When Sr3Te4O11 (space group P-1) is calculated with HSE06, the electronic permittivity is 3.55, the refractive index is 1.89, the birefringence is 0.178, the reflectance below the gap is 0.094 and the electronic polarisability is 33.2 Å³ per formula unit.

When antimony trisulfide (Sb2S3) (space group P2_1/c) is calculated with HSE06, the electronic permittivity is 7.64, the refractive index is 2.76, the birefringence is 0.543, the reflectance below the gap is 0.220 and the electronic polarisability is 21.4 Å³ per formula unit. In experiments on Sb2S3 (Pnma), the refractive index is 3.308 (at 1550 nm, crystalline state, ellipsometry). In experiments on Sb2S3 (phase not stated), the electronic permittivity is 9.5 (single crystal, along c, 90 K, far-infrared reflectivity). In experiments on Sb2S3 (stibnite, Pnma), the size of the birefringence is 0.61 (single crystal, at 610 nm, difference of two measured principal indices).

We ran r²SCAN+U and HSE06 on Ca2ScMoO6 (space group P2_1/c) and found that its electronic permittivity is 4.69, its ionic permittivity is 25.4, its refractive index is 2.17, its birefringence is 0.037, its reflectance below the gap is 0.136 and its electronic polarisability is 15.9 Å³ per formula unit.

We ran r²SCAN and r²SCAN+rVV10 on GeAsSe (space group Pnna) and found that its electronic permittivity is 8.72, its ionic permittivity is 2.08, its refractive index is 2.95, its birefringence is 0.398, its reflectance below the gap is 0.244 and its electronic polarisability is 13.3 Å³ per formula unit.

When Cs2TeOF4 (space group Cmcm) is calculated with r²SCAN, the electronic permittivity is 2.44, the ionic permittivity is 5.47, the refractive index is 1.56, the birefringence is 0.044, the reflectance below the gap is 0.048 and the electronic polarisability is 13.6 Å³ per formula unit.

We ran r²SCAN on Ta2TeO8 (space group C2/m) (remark: has imaginary modes) and found that its electronic permittivity is 3.67, its refractive index is 1.92, its birefringence is 0.231, its reflectance below the gap is 0.099, its electronic polarisability is 18.1 Å³ per formula unit and its highest polar longitudinal frequency is 970 cm-1.

We ran r²SCAN on LuY15O24 (space group C2) and found that its electronic permittivity is 3.76, its ionic permittivity is 9.02, its refractive index is 1.94, its birefringence is 0.002, its reflectance below the gap is 0.102 and its electronic polarisability is 68.0 Å³ per formula unit.

When Gd2HfO5 (space group Pnma) is calculated with HSE06, the electronic permittivity is 3.75, the refractive index is 1.94, the birefringence is 0.020, the reflectance below the gap is 0.102 and the electronic polarisability is 13.4 Å³ per formula unit.

When barium zincate (BaZnO2) (space group Pna2_1) is calculated with r²SCAN (remark: has imaginary modes), the electronic permittivity is 3.90, the ionic permittivity is 8.40, the refractive index is 1.97, the birefringence is 0.079, the reflectance below the gap is 0.107 and the electronic polarisability is 8.00 Å³ per formula unit.

When Cs2Hg3S4 (space group Ibam) is calculated with HSE06, the electronic permittivity is 4.82, the refractive index is 2.19, the birefringence is 0.236, the reflectance below the gap is 0.140 and the electronic polarisability is 34.9 Å³ per formula unit.

When Mg14CdZnO16 (space group P4/mmm) is calculated with r²SCAN, the electronic permittivity is 3.23, the ionic permittivity is 8.47, the refractive index is 1.80, the birefringence is 0.016, the reflectance below the gap is 0.081 and the electronic polarisability is 31.3 Å³ per formula unit.

When LaAg2BiO2Se2 (space group P4mm) is calculated with r²SCAN, the electronic permittivity is 8.98, the refractive index is 3.00, the birefringence is 0.195, the reflectance below the gap is 0.250, the electronic polarisability is 27.2 Å³ per formula unit and the highest polar longitudinal frequency is 499 cm-1.

We ran HSE06 on ZnVO3 (space group P-1) and found that its electronic permittivity is 4.97, its refractive index is 2.23, its birefringence is 0.315, its reflectance below the gap is 0.145 and its electronic polarisability is 7.05 Å³ per formula unit.

When BaCaAuSb (space group F-43m) is calculated with HSE06, the electronic permittivity is 19.3, the refractive index is 4.40, the birefringence is 0.000, the reflectance below the gap is 0.396 and the electronic polarisability is 24.9 Å³ per formula unit.

When SrLa2F8 (space group Cm) is calculated with HSE06, the electronic permittivity is 2.35, the refractive index is 1.53, the birefringence is 0.049, the reflectance below the gap is 0.044 and the electronic polarisability is 12.6 Å³ per formula unit.

When PtP2O6F2 (space group P-3) is calculated with r²SCAN and r²SCAN+rVV10, the electronic permittivity is 3.23, the ionic permittivity is 1.69, the refractive index is 1.80, the birefringence is 0.263, the reflectance below the gap is 0.081 and the electronic polarisability is 13.8 Å³ per formula unit.

We ran HSE06 on double perovskite Sr2HoSbO6 and found that its electronic permittivity is 3.58, its refractive index is 1.89, its birefringence is 0.008, its reflectance below the gap is 0.095 and its electronic polarisability is 15.4 Å³ per formula unit.

When Co3Al2Si3O12 garnet is calculated with r²SCAN+U and HSE06, the electronic permittivity is 3.39, the ionic permittivity is 13.9, the refractive index is 1.84, the birefringence is 0.000, the reflectance below the gap is 0.088 and the electronic polarisability is 19.9 Å³ per formula unit.

We ran HSE06 on NiCo3O8 (space group R-3m) and found that its electronic permittivity is 8.31, its refractive index is 2.88, its birefringence is 1.484, its reflectance below the gap is 0.235 and its electronic polarisability is 20.0 Å³ per formula unit.

When Sr2LaNbO6 (space group P2_1/c) is calculated with r²SCAN, the electronic permittivity is 4.30, the ionic permittivity is 36.0, the refractive index is 2.07, the birefringence is 0.023, the reflectance below the gap is 0.122 and the electronic polarisability is 18.8 Å³ per formula unit.

We ran HSE06 on GeSb4S7 (space group P2_1/m) and found that its electronic permittivity is 10.3, its refractive index is 3.21, its birefringence is 0.843, its reflectance below the gap is 0.276 and its electronic polarisability is 52.7 Å³ per formula unit.

When InSnVF6 (space group P1) is calculated with r²SCAN+U+rVV10 and HSE06, the electronic permittivity is 3.22, the ionic permittivity is 14.7, the refractive index is 1.79, the birefringence is 0.109, the reflectance below the gap is 0.081 and the electronic polarisability is 14.3 Å³ per formula unit.

We ran r²SCAN on Ag3TiF7 (space group R3m) and found that its electronic permittivity is 3.45, its ionic permittivity is 5.74, its refractive index is 1.86, its birefringence is 0.043, its reflectance below the gap is 0.090 and its electronic polarisability is 15.6 Å³ per formula unit.

When C9H7BrCuN3O2 (space group P-1) is calculated with r²SCAN and r²SCAN+rVV10, the electronic permittivity is 3.63, the ionic permittivity is 1.26, the refractive index is 1.90, the birefringence is 0.545, the reflectance below the gap is 0.097 and the electronic polarisability is 26.1 Å³ per formula unit.

We ran r²SCAN on Ca2PO3N (space group Pnma) (remark: has imaginary modes) and found that its electronic permittivity is 3.39, its refractive index is 1.84, its birefringence is 0.047, its reflectance below the gap is 0.088, its electronic polarisability is 9.14 Å³ per formula unit and its highest polar longitudinal frequency is 1166 cm-1.

When β-bismuth ferrite is calculated with r²SCAN+U and HSE06 (remark: has imaginary modes), the electronic permittivity is 6.99, the refractive index is 2.64, the birefringence is 0.042, the reflectance below the gap is 0.203, the electronic polarisability is 9.56 Å³ per formula unit and the highest polar longitudinal frequency is 595 cm-1. As measured, BiFeO3 (R3c) has a refractive index of 2.6 (film, at 635 nm, transmission). As measured, BiFeO3 (R3c) has a size of the birefringence of 0.34 (at 550 nm, optically negative, 297 K, retardation measured on an oblique cut).

We ran r²SCAN on MgH4C4O6 (space group C2/c) and found that its electronic permittivity is 2.44, its ionic permittivity is 1.65, its refractive index is 1.56, its birefringence is 0.119, its reflectance below the gap is 0.048 and its electronic polarisability is 11.0 Å³ per formula unit.

When Sr4(CN2)N2 (space group Pnma) is calculated with r²SCAN, the electronic permittivity is 4.84, the ionic permittivity is 13.8, the refractive index is 2.20, the birefringence is 0.093, the reflectance below the gap is 0.140 and the electronic polarisability is 22.6 Å³ per formula unit.

When CaY2HfO6 (space group R3) is calculated with HSE06, the electronic permittivity is 3.61, the refractive index is 1.90, the birefringence is 0.047, the reflectance below the gap is 0.096 and the electronic polarisability is 15.5 Å³ per formula unit.

We ran r²SCAN and r²SCAN+rVV10 on In3SbS6 (space group P2_1/m) (remark: has imaginary modes) and found that its electronic permittivity is 8.41, its refractive index is 2.90, its birefringence is 0.474, its reflectance below the gap is 0.237, its electronic polarisability is 39.0 Å³ per formula unit and its highest polar longitudinal frequency is 360 cm-1.

We ran HSE06 on Ba7Zr(BO3)6 (space group R-3) and found that its electronic permittivity is 3.02, its refractive index is 1.74, its birefringence is 0.014, its reflectance below the gap is 0.073 and its electronic polarisability is 46.5 Å³ per formula unit.

When GaSnMoO6 (space group P4_2nm) is calculated with HSE06, the electronic permittivity is 5.05, the refractive index is 2.25, the birefringence is 0.152, the reflectance below the gap is 0.147 and the electronic polarisability is 13.6 Å³ per formula unit.